Compound	Space group	System	Theory	Remark	Result	lab value
Ca₂ZnO₃(001) surface	Immm	slab thickness = 14.5 Å	DFT-r2SCAN	-	surface energy per unit area 1.53 J m-2	-
Ca2AsI	R-3m	(11-20) surface, 8.7 Å film	DFT-HSE06	-	mean NN distance 2.933 Å; z_max − z_min of the slab's atomic positions 6.680 Å; shortest interatomic distance d_min 2.806 Å	-
Cu₂ZnGeTe₄	I4̄	Sn on the Cu site (Sn(Cu)) (site 1 of 2), 1 out of 10	DFT-PBEsol	-	theoretical energy gap between occupied and unoccupied states 0.000 eV	-
Mg2HfO4	C2/m	(100) surface, 5.3 Å film	rev-vdW-DF2	-	electron affinity (EA) 2.42 eV	-
La₂MnPt₉	P4/mmm	neutral vacant Pt site (Va(Pt)) (site 2 of 4), 24 atoms/cell	WC	-	near-Fermi-level density of states (DOS, window half-width ≈ 0.4 eV) 0.664 states/eV per atom; spin polarization near the Fermi level 9.99 %; M_tot per cell 8.693 μB; largest local magnetic moment (spin contribution) 3.997 μB	-
Mg9Si5	P63/m	Bi substituting for Mg (11-fold site), 1 in 18	DFT-r2SCAN	-	energy of substitution 1.59 eV	-
Tl₄InBr₅	I4/m	-	HSE12s+SOC	-	theoretical energy band gap 2.32 eV	-
Sr₂Pd₄Zn₃Al	P4̄m2	neutral vacant Pd site (Va(Pd)) (site 1 of 3), pure-element reservoirs, 30-atom supercell	DFT-r2SCAN	-	ΔEf 1.50 eV	-
TaTiSi3C5	Cm	-	PET-OMat-S (machine-learned potential)	-	transverse sound velocity vt of the polycrystalline aggregate 3.903 km s⁻¹; elastic Debye temperature θD 571.1 K	-
In₂Ga₄PAs₅	P3m1	Pb on the In site (Pb(In)) (next to 1 As and 3 P), Pb doping level: 12.5%	DFT-r2SCAN	doubtful: the moment doesn't fit the electron count, so bands are partly filled on this k-mesh	M_tot per cell 0.556 μB; largest local magnetic moment (spin contribution) 0.081 μB	-
ZnMoF₆(112̄0) surface	R3̄	slab thickness = 10.4 Å	HSE12s	-	magnetic moment per atom 0.25 μ_B/atom	-
ordered BaZr₀.₅Ti₀.₅O₃	Fm3̄m	-	DFT-HSE06	-	theoretical largest gap near EF 3.847 eV; theoretical energy gap between occupied and unoccupied states 3.847 eV	BaZr0.5Ti0.5O3 (alloy, Pm-3m): band gap = 3.3 eV (diffuse reflectance)
Y₂Ni₄CuAs₃	P4̄m2	-	DFT-HSE06	-	near-Fermi-level density of states (DOS, window half-width ≈ 0.4 eV) 0.339 states/eV per atom	-
AuIn₄Sb	R3̄m	-	PET-MAD-S 1.6 (machine-learned potential)	-	elastic modulus C44 6.73 GPa; νH 0.409; polycrystalline longitudinal sound velocity 2.786 km s⁻¹; transverse sound velocity vt of the polycrystalline aggregate 1.095 km s⁻¹; elastic Debye temperature θD 123.2 K	-
ordered Sn₀.₂Ge₀.₈S₀.₂Se₀.₈	R3m	-	DFT-r2SCAN	-	effective mass of electrons 0.24 m₀	-
MgRh₂NiC	P4/mmm	neutral vacant Rh site (Va(Rh)), 30 atoms/cell	DFT-r2SCAN	-	average outward displacement of the defect's nearest neighbors -0.091 Å; max. displacement of host atoms 0.156 Å	-
Li₅C₉PO₁₀	Cm	far configuration	DFT-HSE06	-	theoretical largest gap near EF 2.792 eV; theoretical energy gap between occupied and unoccupied states 2.792 eV; pair binding energy (negative = bound) -2.606 eV	-
CaMg₅Sc₄	P4/mmm	neutral vacant Mg site (Va(Mg)) (site 2 of 3), 40 atoms/cell	DFT-HSE06	-	near-Fermi-level density of states (DOS, window half-width ≈ 0.4 eV) 0.783 states/eV per atom	-
CaIrB	C2/m	-	DFT-PBEsol	-	heat of formation -0.50 eV/atom	-
MnPtRhPd₆	Cm	-	PBEsol+DMFT	not the ground state	largest paramagnetic-state d-shell local moment at long times 4.048 μB; maximum equal-time d-shell moment 4.136 μB	-
Sr₂ZrMnO₆	Fm3̄m	-	vdW-DF-C09	not the ground state	largest local magnetic moment (spin contribution) 2.546 μB	-
BaNbP₂O₈	P3̄m1	Si on the P site (Si(P)), Si doping level: 25%	DFT-PBEsol	-	near-Fermi-level density of states (DOS, window half-width ≈ 0.4 eV) 0.284 states/eV per atom	-
Nb₃Co₈Al	P3m1	neutral vacant Nb site (Va(Nb)) (next to 1 Al, 12 Co and 3 Nb), pure-element reservoirs, 36-atom supercell	DFT-r2SCAN	-	ΔEf 2.38 eV	-
Cu₂Cr₃TaS₈	P2/m	Ti on the Cr site (Ti(Cr)) (site 2 of 2), 1 out of 6	DFT-r2SCAN	not the ground state	near-Fermi-level density of states (DOS, window half-width ≈ 0.4 eV) 0.197 states/eV per atom; spin polarization near the Fermi level -66.16 %; M_tot per cell 14 μB; largest local magnetic moment (spin contribution) 2.866 μB	-
Zr₂In₉	P3̄	neutral vacant In site (Va(In)) (10-fold site), 33 atoms/cell	DFT-r2SCAN	-	near-Fermi-level density of states (DOS, window half-width ≈ 0.4 eV) 0.385 states/eV per atom	-
La₂GaN₃	C2/c	-	HISS	-	theoretical energy band gap 3.07 eV	-
Ti₅Ta₃N₄	P4mm	O on the N site (O(N)) (site 4 of 4), 1 out of 16	DFT-r2SCAN	-	unit cell dimension a 3.064 Å; c lattice constant 16.09 Å; average nearest-neighbor distance at the 6-coordinate dopant site 2.267 Å; change in average atomic volume 0.000 %	-
TiWN2	P3m1	(11-20) surface, 7.6 Å film	DFT-PBEsol	-	near-Fermi-level density of states (DOS, window half-width ≈ 0.2 eV) 0.457 states/eV per atom	-
La₂Au₄AgGe₃	P4̄m2	-	DFT-HSE06	-	near-Fermi-level density of states (DOS, window half-width ≈ 0.4 eV) 0.346 states/eV per atom	-
CuHg2GaTe4	I-42m	Ni substituting for Cu, 1 in 4	DFT-HSE06	-	theoretical largest gap near EF 0.464 eV; theoretical energy gap between occupied and unoccupied states 0.464 eV; M_tot per cell 1 μB; largest local magnetic moment (spin contribution) 0.938 μB	-
MgZrNi2Bi2	I-42d	(110) surface, 4.4 Å film	HSE12s	-	E_vac − E_VBM 4.12 eV	-
ordered BeZn₀.₇₅Cd₀.₂₅S₀.₅Te₁.₅	Fmm2	-	DFT-HSE06	-	heat of formation -0.57 eV/atom	-